Simulation summary

monoclinic lanthanum zinc gallium carbide La$_2$ZnGaC$_2$ in Cm by DFT (r2SCAN) → bulk modulus K 73 GPa
trigonal hafnium titanium telluride HfTi$_4$Te$_{10}$ in P$\bar{3}$m1 by r²SCAN+rVV10 → bulk modulus K 30 GPa
VFe14Al in Cmmm by DFT (r2SCAN) → bulk modulus K 159 GPa
tetragonal Mg2 N4 Si1 Sn1 in I$\bar{4}$2m by DFT (r2SCAN) → bulk modulus K 164 GPa
La3VSi6O18 in P1 by DFT (r2SCAN) → bulk modulus K 76 GPa
Lu3HgN in Pm-3m by DFT (r2SCAN) → bulk modulus K 108 GPa
monoclinic Cr-Ni compound CrNi$_5$ in C2/m by r²SCAN+rVV10 → bulk modulus K 205 GPa
orthorhombic Ag8 Mn1 S8 Sn3 Te4 in Fmm2 by r²SCAN+rVV10 → bulk modulus K 52 GPa
monoclinic sodium bismuth nickel oxide Na$_3$BiNi$_2$O$_6$ in C2/m by DFT (r2SCAN) → bulk modulus K 112 GPa
monoclinic Mn-Ni compound MnNi$_5$ in C2/m by DFT (r2SCAN) → bulk modulus K 186 GPa
YInSe3 in R3m by r²SCAN+rVV10 → bulk modulus K 36 GPa
triclinic potassium silver rhodium fluoride K$_{24}$Ag$_7$RhF$_{48}$ in P$\bar{1}$ by DFT (r2SCAN) → bulk modulus K 35 GPa
tetragonal platinum silicide Pt$_{12}$Si$_5$ in P4/n by DFT (r2SCAN) → bulk modulus K 219 GPa
trigonal C3 Ca2 Mg1 O9 in P31c by r²SCAN+rVV10 → bulk modulus K 96 GPa
B2 LuAu by DFT (r2SCAN) → bulk modulus K 106 GPa
orthorhombic lanthanum yttrium antimonide LaY$_3$Sb$_4$ in Cmmm by r²SCAN+rVV10 → bulk modulus K 63 GPa
orthorhombic cesium bismuth mercury telluride CsBiHgTe$_3$ in Cmcm by r²SCAN+rVV10 → bulk modulus K 22 GPa
Bi2InTe4 in R-3m by DFT (LDA) → bulk modulus K 47 GPa
monoclinic manganese iron germanide Mn$_4$FeGe in Cm by DFT (r2SCAN) → bulk modulus K 79 GPa
tetragonal Be2 Ge1 P4 Sn1 in I$\bar{4}$ by r²SCAN+rVV10 → bulk modulus K 86 GPa
monoclinic Gd1 I6 Sb1 in C2 by r²SCAN+rVV10 → bulk modulus K 12 GPa
rock-salt barium monoxide by DFT (r2SCAN) → bulk modulus K 76 GPa; vs expt.: bulk modulus 66.2 GPa (6-coordinated)
NaTlTe in Pnma by r²SCAN+rVV10 → bulk modulus K 24 GPa
orthorhombic BaV$_2$O$_6$ (barium metavanadate) in C222 by r²SCAN+rVV10 → bulk modulus K 61 GPa; vs expt.: bulk modulus 50 GPa (powder X-ray diffraction in a diamond anvil cell below 4 GPa)